First-principles data

Measurements on MoS2 (R3m) find a volume of 17.73 Å³/atom (diffraction).
Q: What does GFN1-xTB (tight binding) give for rhombohedral MoS2 (remark: doubtful: it relaxed to a cell whose proportions differ from the given one's by over 8%)?
A: The atomic volume is 17.8 Å^3/atom.

Q: What does GGA-PBE give for the titanium vanadium oxide TiVO4 (Cm, #8) (under uniaxial strain of +3% in the [010] direction)?
A: The longest Ti bond length in the first coordination shell is 2.140 Å and the ⟨ε_⊥⟩ is -0.802 %.

Task: estimate the HSE06@PBE result for ordered Hf0.5Zr0.5O2 (Pmmn, #59) (-2% isotropic strain within the (001) plane).
Answer: computed VBM–CBM gap 6.36 eV

Task: estimate the PBE+D3(BJ) result for ReSTe (P-6m2, #187) (at a pressure of 8 GPa).
Answer: N(E) within ~0.2 eV of E_F 0.734 states/eV per atom and spin polarization near E_F 12.32 %

Q: What does GGA-PBEsol give for Hg3AsSe4I (P63mc, #186) (at a pressure of 1.5 GPa) (remark: doubtful: the k-points may have missed a band edge, or a crossing of bands)?
A: The effective mass of electrons is 0.15 m_e.

Task: estimate the optB88-vdW result for Ge3C (P63mc, #186) (+2.25% isotropic strain within the (0001) plane).
Answer: N(E) within ~0.2 eV of E_F 0.138 states/eV per atom

Q: What does RPBE give for rhombohedral KNbO3 (R3m, #160) (ε = +1% along [11-20], all other strain components zero)?
A: The effective mass of electrons is 0.92 m_e.

Measurements on AlCu (C2/m) find a volume of 14.03 Å³/atom (diffraction).
Q: What does DFT-LDA give for the Al-Cu compound AlCu (Pm-3m, #221)?
A: The atomic volume is 12.5 Å^3/atom.

Task: estimate the optB88-vdW result for a sheet of InAl2GaSe6 (+1.2% biaxial strain in its plane) (remark: doubtful).
Answer: VBM depth below vacuum 6.07 eV

Q: What does r²SCAN give for the Co-Ni-Al compound Co2Ni3Al5 (Cmmm, #65) (remark: doubtful: it includes the strain energy of another functional's geometry)?
A: The formation energy from the elements is -0.61 eV/atom.

Q: What does rSCAN give for the niobium titanium silicide NbTiSi4 (C2/m, #12)?
A: The N(E) within ~0.4 eV of E_F is 0.373 states/eV per atom.

Task: estimate the HSE result for the yttrium scandium indium nitride Y2Sc5InN8 (Cmmm, #65) (shear strain of +1.5% between the [010] and [001] directions).
Answer: computed direct band gap 1.474 eV